First-principles data

Pb6OTe5 in C2/m / PET-OMat-S (machine-learned potential) / volume: 33.7 Å³ per atom
orthorhombic TaMoCo2 in Cmmm, +1.2% shear, axes [001] and [100] / revTPSS (remark: doubtful: the k-mesh, or the interpolation on it, may be too coarse) / density of states within about 0.2 eV of the Fermi level: 0.908 states/eV per atom / mean Fermi velocity: 4.052 10⁵ m/s
hexagonal ordered Ge0.75Si0.25 in P-6m2 / GFN1-xTB (tight binding) / elastic constant C44: 30.54 GPa
tetragonal CoAl3 in P4/mmm / EAM (force field) / volume: 15.2 Å³ per atom
hexagonal In2MnFeO6 in P-6m2 / PBE / energy of formation: -1.50 eV per atom
monoclinic ScYAl2N4 in P2/m, -3% equibiaxial strain in (010) / SevenNet-0+D3(BJ) (machine-learned potential) / volume: 10.3 Å³ per atom
Nb2Se3 in P21/m, +1.2% uniaxial strain along [100] / PBE / lattice constant a: 6.721 Å / lattice constant b: 3.435 Å / lattice constant c: 9.271 Å / density: 6.769 g/cm³ / mean distance to the nearest neighbour: 2.588 Å / shortest distance from Se to its first shell of neighbours: 2.530 Å [measured: Nb2Se3 (P21/m): a = 6.503, b = 3.434, c = 9.215 Å (diffraction, on the paper's own axes); unstrained Nb2Se3 (Mo2S3 type, P21/m): density = 7.012 g/cm³ (X-ray density, X-ray diffraction)]
cubic K2PtI6 in Fm-3m / PET-OMat-S (machine-learned potential) / volume: 41.2 Å³ per atom [measured: K2PtI6 (P4/mnc): volume = 37.90 Å³/atom (diffraction)]
orthorhombic ordered Sn0.4Si0.1Ge0.5 in Imm2 / PET-OMAD-S (machine-learned potential) / energy of formation: 0.07 eV per atom
L12 LaPb3 in Pm-3m / PBEsol (remark: without LO-TO splitting) / top optical phonon: 120 cm⁻¹
monoclinic TiV3O8 in P2/m, +0.5% equibiaxial strain in (001) / r2SCAN / calculated band gap: 0.00 eV
Mg2TiSiO6 in R3, -1.2% uniaxial strain along [0001] / PBEsol / lattice constant a: 4.932 Å / lattice constant c: 13.40 Å / density: 3.892 g/cm³ / mean distance to the nearest neighbour: 1.855 Å / shortest distance from Ti to its first shell of neighbours: 1.885 Å / longest distance from Ti to its first shell of neighbours: 2.049 Å
cubic RbNaSe in F-43m / r2SCAN / static permittivity: 7.7
tetragonal BaCaV2O6 in P4/mmm, (001)-layered antiferromagnetic order / PBE / volume: 11.7 Å³ per atom
hexagonal YSi2, +2% equibiaxial strain in (0001) / PET-OMAD-S (machine-learned potential) (remark: without LO-TO splitting) / top optical phonon: 371 cm⁻¹
hcp Pd in P63/mmc, -1% equibiaxial strain in (10-10) / r2SCAN (remark: without LO-TO splitting) / top optical phonon: 220 cm⁻¹